When cubic CsCdBr₃ is calculated with BLYP, the V/N is 37.8 Å³ per atom. As measured, it has a volume of 30.28 Å³/atom (diffraction).